First-principles data

1. Sr5(PO4)3F (strontium fluorapatite) [P6_3/m]: r2SCAN, without spin-orbit coupling, over all directions electron effective mass 0.50 m₀
2. Zr10C9 [C2/c]: DFT-r2SCAN average volume per atom 13.8 Å^3/atom
3. CdGa4Sb4S [R3m], temperature: 300, mass of: Sb, mass: 74.9: Boltzmann equation in r2SCAN+rVV10, with Sb's mass set to 74.9 wave-like tunneling fraction of the lattice thermal conductivity at 300 K from the Boltzmann transport equation in r2SCAN with the mass of one element altered 1.08 %, four-phonon contribution to the total scattering rate of heat-carrying phonons at 300 K with one element's mass modified (BTE, r2SCAN) 16.3 %, phonon mean free path at 50% cumulative lattice thermal conductivity at 300 K (BTE, r2SCAN, one element's mass changed) 101.0 nm, lattice thermal conductivity along the a axis at 300 K from the Boltzmann transport equation in r2SCAN with the atomic mass of one element changed 13.45 W/m·K, b-axis lattice thermal conductivity at 300 K (BTE, r2SCAN) with the atomic mass of one element changed 13.45 W/m·K, c-axis lattice thermal conductivity at 300 K from the Boltzmann transport equation in r2SCAN with the atomic mass of one element altered 7.77 W/m·K
4. LaPrS3 [Pnma]: r2SCAN+rVV10 κ_ph,a (300 K, r2SCAN BTE) 2.83 W/m·K, lattice contribution to the thermal conductivity along b at 300 K (Boltzmann transport, r2SCAN meta-GGA) 4.20 W/m·K, c-axis phonon thermal conductivity κ_ph at T = 300 K (Boltzmann transport equation, r²SCAN meta-GGA) 2.12 W/m·K, mean free path above which phonons carry half of the heat at 300 K (Boltzmann transport, r²SCAN) 26.8 nm, direction-averaged phonon thermal conductivity of the isotopically pure crystal at 300 K from the Boltzmann transport equation with r2SCAN 3.06 W/m·K, proportion of heat-carrying phonon scattering due to four-phonon interactions in an r2SCAN BTE calculation at 300 K 3.8 %
5. Tm4S3 [Cmmm]: DFT-r2SCAN average volume per atom 21.8 Å^3/atom
6. zinc-blende thallium phosphide(100): DFT-r2SCAN γ_surf 0.52 J/m^2
7. MgSnAsP [I212121]: r2SCAN with the gap of HSE06, with independent particles extinction coefficient k of the film at 365 nm 1.01, film refractive index at 365 nm 3.40
8. Ca2Cu3 [Cmce]: DFT-r2SCAN incompressibility 57 GPa
9. TiSnO4 [I4_1md]: DFT-r2SCAN formation enthalpy -2.56 eV/atom
10. BiGaO3 [Pcca], gap: HSE06: r2SCAN with the gap of HSE06, with independent particles film thickness required to reach an optical density of 3 at 193 nm 79 nm, film refractive index at 193 nm 2.59, extinction coefficient k of the film at 193 nm 1.30
11. Ti4N3 [R-3m]: G0W0 from r2SCAN hot-electron lifetime at 2 eV (G0W0) 4.2 fs, G₀W₀ IMFP for 2 eV electrons 1.0 nm, G₀W₀ IMFP for 5 eV electrons 0.3 nm, G0W0 quasiparticle lifetime of holes 2 eV below the Fermi level 2.6 fs, G0W0 hole inelastic mean free path at 2 eV 0.8 nm
12. delafossite copper aluminum oxide [R-3m]: DFT-r2SCAN average volume per atom 9.9 Å^3/atom [lab value: volume 10.04 Å³/atom (diffraction)]
13. In2S3 (indium sulfide) [R-3m], (0001) surface plane: r2SCAN+rVV10 IP 7.11 eV
14. LaGaTe2 [P2_1/m]: r2SCAN+rVV10 formation enthalpy -1.26 eV/atom
15. MgZn4S5 [I-4]: DFT-r2SCAN total magnetic moment per atom 0.00 Bohr magnetons per atom
16. YPd4AuAl2 [I4/mmm]: DFT-r2SCAN average volume per atom 16.1 Å^3/atom